L10 VRh (+3.38% shear strain between [110] and [001]) was studied in r²SCAN+SOC, where its density of states within about 0.2 eV of the Fermi level equals 1.041 states/eV per atom, its mean Fermi velocity equals 4.498 10⁵ m/s, its energy relative to the unstrained cell equals 6.135 meV/atom and its shear stress equals 4.200 GPa.
TaMn2Ga (space group Fm-3m) was studied in MACE-MPA-0 (machine-learned potential), where its energy of formation equals -0.24 eV per atom.
Within GGA-PBEsol, RuCu3Al3 (space group R3m) is found to have an energy of formation of -0.14 eV per atom.
C6H8FNS2 (space group P41) was studied in rVV10, where its volume equals 9.7 Å³ per atom.
Sr2ZnPSb (space group Cmc21) (at 4 GPa) was studied in HSE06, where its onset of strong absorption (10 per μm) equals 2.209 eV, its reflectance at 589 nm equals 32.57 %, its refractive index at 589 nm equals 3.610, its extinction coefficient at 589 nm equals 0.402, its refractive index at 193 nm equals 1.368 and its extinction coefficient at 193 nm equals 2.051.
Within GGA-PBEsol, Heusler TiCo2Sn (space group Fm-3m) is found to have a lattice constant a of 6.005 Å, a density of 8.723 g/cm³ and a mean distance to the nearest neighbour of 2.600 Å. Experiment gives it a = 6.07 Å (L2_1 full Heusler) and a density of 8.49 g/cm³ (AlCu2Mn type, X-ray density).
Within PBE0@PBE, a two-dimensional structure of ordered W0.5Mo0.5O3 (+1% biaxial strain in its plane) (remark: doubtful) is found to have an electron affinity of 6.57 eV.
Within PET-OMat-S (machine-learned potential), K2BaPb2Te4 (space group C2/m) is found to have an energy of formation of -0.89 eV per atom.
Within PBEsol+D3, La2Sn2O7 (lanthanum stannate) (space group Fd-3m) (+3% uniaxial strain along [110]) is found to have a calculated band gap of 2.63 eV. Experimentally, unstrained La2Sn2O7 (cubic, Fd-3m) has an optical gap of 3.93 eV (hydrothermal powder, 13 nm crystallites, from absorption edge, UV-vis diffuse reflectance).
triclinic CaGe2O5 was studied in GGA-PBEsol, where its volume equals 11.4 Å³ per atom. As measured, it has a volume of 11.35 Å³/atom (diffraction).
Within HSE06, AuGaClBr3 (space group P1) (remark: doubtful: it includes the strain energy of another functional's geometry) is found to have an energy of formation of -0.79 eV per atom.
Mn7Ni (space group Pmmm) (+3% biaxial strain in the (001) plane) was studied in r²SCAN (remark: doubtful), where its calculated band gap equals 0.00 eV.
Zn4AlGaO7 (space group P63/mmc) (+1.5% biaxial strain in the (0001) plane) was studied in r²SCAN, where its mean electron mass equals 0.25 electron masses.
Within r²SCAN, Sr2SnO4 (strontium orthostannate) (space group P42/ncm) (+3.6% biaxial strain in the (001) plane) is found to have a hole mass (harmonic mean over directions) of 7.173 m_e and a mean in-plane stress, positive in tension of 5.697 GPa.
Within rVV10, C7H8O2Te (space group P-1) (-1.5% uniaxial strain along [010]) is found to have a calculated smallest direct gap of 1.832 eV.
Within rev-vdW-DF2, GeIBr2 (space group C2/m) is found to have a calculated smallest direct gap of 1.983 eV.
Pt2Ni9Ge (space group I4/mmm) (I4/mmm order with 67% unlike pairs) was studied in GGA-PBEsol, where its bulk modulus equals 231 GPa.
ScTiNi (space group P-62m) was studied in GGA-PBEsol, where its volume equals 16.3 Å³ per atom.
Within HSE06+BSE, SrAl2O4 (strontium aluminate) (space group Ama2) is found to have a refractive index at 589 nm with excitons of 1.716. Experiment gives SrAl2O4 (P21) a refractive index of 1.663 (at 589 nm, greatest principal value).
Within PET-OMat-S (machine-learned potential), wurtzite germanium carbide (space group P63mc) (-2.25% biaxial strain in the (0001) plane) is found to have a volume of 11.7 Å³ per atom.
Within TASK, GaAlPAs (space group Pmm2) is found to have a median energy of the optical transitions of 5.596 eV.
Within MGGAC, Ba2ZnO3 (space group Immm) is found to have a mean electron mass of 0.63 electron masses.
Hf5Cr2N3 (space group R-3m) was studied in GGA-PBEsol, where its energy of formation equals -0.93 eV per atom.
Within PET-OMat-S (machine-learned potential), InGa2NAs2 (space group P3m1) (remark: without LO-TO splitting) is found to have a top optical phonon of 546 cm⁻¹.